According to vdW-DF2, SrPdAuSi2 [I-4m2] (uniaxial [110] strain of +1.2%) has a theoretical band gap of 0.0 eV. At the DFT-HSE06 level, BaEuRu2Ir2Ge4 [C222] shows a theoretical band gap of 0.0 eV. According to DFT-PBEsol, ZrSnS2Se2 [Imm2] has a theoretical band gap of 0.0 eV. At the DFT-HSE06 level, MgGaAlS2Te2 [P1] shows a theoretical band gap of 2.7 eV. Experiment gives CdAl2S4 (I-4) an optical gap of 3.94 eV (assuming a direct transition, at 85 K, from optical transmittance and reflectance, on a single crystal). At the DFT-HSE06 level, CdAl2S4 [I4/m] shows a theoretical band gap of 3.0 eV. In the lab, CaCuO2 (P4/mmm) shows a band gap of 1.5 eV. According to vdW-DF2, infinite-layer CaCuO2 has a theoretical band gap of 0.0 eV. Measurements on MgSiO3 (enstatite, Pbca) find a band gap of 8.8 eV (300 K, normal-incidence specular reflectance). At the evGW@r2SCAN level, MgSiO3 [C2/m] shows a theoretical band gap of 8.6 eV. At the PBE0 level, FePTe [P21/c] (at the lattice parameters of FeAsTe) shows a theoretical band gap of 2.6 eV. At the DFT-r2SCAN level, Cu5In [P2/m] shows a theoretical band gap of 0.0 eV. At the PBEsol+U+SOC level, half-Heusler DyPtBi shows a theoretical band gap of 0.0 eV. At the rVV10 level, ordered Ta0.75Nb0.25Se2 [R3m] shows a theoretical band gap of 0.0 eV. Experiment gives CdGeP2 (I-42d) a band gap of 1.8 eV (chalcopyrite, 298 K). At the DFT-r2SCAN level, chalcopyrite CdGeP2 shows a theoretical band gap of 1.2 eV. According to ωB97X, Ga2AlPAs2 [P3m1] (P = 8 GPa) has a theoretical band gap of 6.2 eV. According to AM05, NbMoSi2 [Imm2] (at the lattice parameters of NbMoAs2) has a theoretical band gap of 0.0 eV. According to DFT (LDA), In2NAs [P-4m2] (under biaxial strain of -2.4% in the (001) plane, other dimensions fixed) has a theoretical band gap of 0.0 eV. At the DFT-HSE06 level, FePd [I41/amd] shows a theoretical band gap of 0.0 eV. According to rMS-RPBEl, ordered Sn0.25Si0.75 [Pmma] (uniaxial [001] strain of -1%) has a theoretical band gap of 0.0 eV. According to HSE06+D3(BJ), PdPtSn2S8 [P-1] has a theoretical band gap of 1.1 eV. According to HSEsol, TiNbMoAl5 [P4/mmm] has a theoretical band gap of 0.0 eV. At the DFT (LDA) level, CoNi2Cu [P4/mmm] (at the lattice parameters of CoPt2Cu) shows a theoretical band gap of 0.0 eV. At the DFT-PBEsol level, CdHgSeTe [Pm] (uniaxial [001] strain of +0.8%) shows a theoretical band gap of 0.0 eV. At the vdW-DF2 level, SrAlSiN3 [P21] shows a theoretical band gap of 3.4 eV. At the optB88-vdW level, KZnSH [R-3m] shows a theoretical band gap of 2.4 eV. According to DD-r2SCANH, MgCu2O4 [Pmna] has a theoretical band gap of 1.8 eV.